{"compound": "CdGa4Sb4S", "space_group": "R3m, no. 160", "system": "temperature: 900", "method": "a constant relaxation time in r²SCAN with spin-orbit coupling", "Seebeck coefficient α (no doping, 900 K) [μV/K]": -94}
{"compound": "Hf3Ni3Sb4", "space_group": "I-43d, no. 220", "method": "HSE06", "calculated direct gap E_g^dir [eV]": 0.98}
{"compound": "Sc3TiPd4", "space_group": "P4/mmm, no. 123", "method": "r2SCAN", "total magnetic moment per atom [μB per atom]": 0.00}
{"compound": "Sc2O", "space_group": "P-3m1", "method": "r2SCAN", "heat of formation [eV/atom]": -2.11}
{"compound": "Li2IrIn8", "space_group": "P4/mmm", "method": "r2SCAN", "heat of formation [eV/atom]": -0.24}
{"compound": "smithsonite (zinc carbonate)", "space_group": "R-3c, no. 167", "method": "r2SCAN", "high-frequency dielectric constant": 3.24, "wavenumber of the lowest optical phonon at the Γ point [cm⁻¹]": 154, "ω_max(Γ) with LO–TO splitting [cm⁻¹]": 1576, "mean infrared-active phonon frequency [cm⁻¹]": 197}
{"compound": "spinel copper thiochromite", "method": "r2SCAN", "shear modulus μ [GPa]": 42, "tensile modulus [GPa]": 111}
{"compound": "Ag3Sn2Ge3P6", "space_group": "I-43m, no. 217", "method": "r2SCAN", "shear modulus μ [GPa]": 37, "tensile modulus [GPa]": 94}
{"compound": "Ca2MoO4", "space_group": "Pbam, no. 55", "method": "HSE06", "remark": "the magnetic order is undecided", "total magnetic moment per atom [μB per atom]": 0.29}
{"compound": "Fe2P-type Pd2Ge", "method": "r²SCAN+rVV10", "photon-energy span of the hyperbolic band [eV]": 0.00, "C*_ab": 5, "lightness in CIE L*a*b* colour space": 80, "red–green coordinate a*": -5, "yellowness (b*)": 2, "lowest of the three principal plasma energies [eV]": 4.54}
{"compound": "MnFe6Ge", "space_group": "Cmmm, no. 65", "method": "r2SCAN", "mass density [g/cm3]": 8.02, "formation energy ΔE_cp relative to the most competing phases [meV atom⁻¹]": 90, "cohesive energy per atom [eV/atom]": 4.36, "N(E_F) [per eV per atom]": 0.58}
{"compound": "anticotunnite sodium sulphide (100)", "method": "r²SCAN+rVV10", "ionization potential [eV]": 3.44}
{"compound": "Zn3In2Te6", "space_group": "C2, no. 5", "method": "r²SCAN+rVV10", "heat of formation [eV/atom]": -0.48}
{"compound": "PrAuTe2", "space_group": "Pbcm, no. 57", "method": "r²SCAN+rVV10", "remark": "4f levels left out", "calculated energy band gap [eV]": 0.75}
{"compound": "La2CdIn5", "space_group": "P4/mmm, no. 123", "method": "r²SCAN+rVV10", "bulk modulus [GPa]": 58}
{"compound": "Heusler Rh2CuSn", "space_group": "Fm-3m, no. 225", "method": "r2SCAN", "V/N [Å³ per atom]": 14.6, "measured": "volume = 14.51 Å³/atom (diffraction)"}
{"compound": "ordered InSb0.25P0.75", "space_group": "P-43m, no. 215", "method": "HSE06", "calculated energy band gap [eV]": 0.67}
{"compound": "ErMn2B6", "space_group": "Immm", "system": "wavelength: 633, thickness: 10", "method": "r²SCAN, from the optical spectrum", "ħω_p (Drude) [eV]": 2.75}
{"compound": "Sr3CdO4", "space_group": "Pm-3m, no. 221", "method": "DD-r²SCANH with spin-orbit coupling", "calculated energy band gap [eV]": 2.78}
{"compound": "cobalt dititanate", "space_group": "Cmcm, no. 63", "method": "Boltzmann equation in r²SCAN+U", "remark": "without scattering by spins", "κ_L,max/κ_L,min (r2SCAN+U, 300 K)": 1.12, "lattice thermal conductivity κ_l along the lowest-conductivity direction, calculated with r²SCAN+U at 300 K [W m⁻¹ K⁻¹]": 8.32, "average lattice thermal conductivity at 300 K from the Boltzmann transport equation with r2SCAN+U [W m⁻¹ K⁻¹]": 8.71, "measured": "thermal conductivity = 3.045 W/(m K) (polycrystal, 295 K, transient plane source)"}
{"compound": "D019 Fe3Ge", "space_group": "P6_3/mmc, no. 194", "system": "double counting: fixed, kelvin: 600, wavelength: 555", "method": "r²SCAN+DMFT at 600 K with a fixed double counting, paramagnetic, from the conductivity under 0.5 eV", "effective plasma frequency ω_p from the DMFT optical spectral weight below 0.5 eV [eV]": 4.35}
{"compound": "Bi2(SO4)3", "space_group": "C2/c", "method": "r²SCAN, quasi-harmonic to first order", "α_V/3 at 300 K (r2SCAN) [10⁻⁶/K]": 13.8, "average Grüneisen parameter at 300 K (r2SCAN)": 0.75, "thermal pressure coefficient αK_T at 300 K calculated with r²SCAN [MPa/K]": 1.43, "r2SCAN a-axis CTE at 300 K [10⁻⁶/K]": 11.2, "α_b (300 K, r2SCAN) [10⁻⁶/K]": 2.8, "thermal expansion coefficient along the c axis at 300 K calculated with r2SCAN [10⁻⁶/K]": 26.4}
{"compound": "NbSn", "space_group": "P2_13, no. 198", "method": "r2SCAN", "mass density [g/cm3]": 8.70, "formation energy ΔE_cp relative to the most competing phases [meV atom⁻¹]": 57, "cohesive energy per atom [eV/atom]": 4.96, "N(E_F) [per eV per atom]": 0.41}
{"compound": "MgIn5S8", "space_group": "R-3m, no. 166", "method": "r2SCAN", "mass density [g/cm3]": 4.38, "formation energy ΔE_cp relative to the most competing phases [meV atom⁻¹]": 33, "cohesive energy per atom [eV/atom]": 3.53, "N(E_F) [per eV per atom]": 0.19}